Calculated properties

compound  symmetry  case  method  remark  result  experiment
MnNi3F8  P2/m, no. 10  -0.8% biaxial strain in the (001) plane  DFT-PBEsol  -  mean atomic volume 11.2 Å³ per atom  -
Ta3NbC4  Cmmm, no. 65  +1% biaxial strain in the (001) plane  DFT-PBEsol  -  density of states within about 0.2 eV of the Fermi energy 0.333 states/eV per atom; strain energy Es 4.307 meV per atom; half-trace of the in-plane stress tensor (compression negative) 6.625 GPa  -
WMoO6  P4/nmm, no. 129  -3% biaxial strain in the (001) plane  DFT-PBEsol  -  mean atomic volume 13.7 Å³ per atom  -
TiGeSi2O8  Immm  -  rigid-ion Morse (force field)  -  mean atomic volume 9.1 Å³ per atom  -
A15 V3Au  -  -  DFT-PBE  -  density of states within about 0.2 eV of the Fermi energy 1.777 states/eV per atom  -
SiSe2  P3121, no. 152  -  DFT-PBEsol  -  unit-cell edge length a 5.968 Å; c 7.194 Å; density ρ 4.176 g/cc; avg. NN distance rNN 2.304 Å; min. Se–1NN distance 2.304 Å; maximum first-shell Se–neighbour separation r_max 2.308 Å  SiSe2 (Ibam): density 3.65 g/cm³
WSSe  -  2D sheet, +1.5% biaxial strain in its plane  GFN1-xTB (tight binding)  -  strain energy Es 5.443 meV per atom; mean in-plane 2D stress (positive = tensile) 1.849 N/m  -
CrFeCo4Ge2  R-3m, no. 166  +1% biaxial strain in the (0001) plane  DFT-PBEsol  -  magnetic moment 1.24 μB per atom  -
galaxite (MnAl2O4)  -  -  SCAN  not the ground state  theoretical band gap 2.52 eV  -
rock-salt RbH  Fm-3m  -2% biaxial strain in the (001) plane  DFT-PBEsol  -  theoretical band gap 2.65 eV  unstrained RbH (Fm-3m): optical gap 4.91 eV (at an unstated temperature, by optical transmission)
Sc4TiN4P  Cm, no. 8  -1.5% biaxial strain in the (100) plane  DFT (LDA)  -  density of states within about 0.2 eV of the Fermi energy 0.208 states/eV per atom  -
TiCo6Ge4Si2  P-6m2, no. 187  -  DFT (r2SCAN)  -  density ρ 7.827 g/cc; avg. NN distance rNN 2.379 Å; unit-cell edge length a 4.944 Å; c 7.497 Å; average of the 20 shortest interatomic distances from the Ti site 2.966 Å  -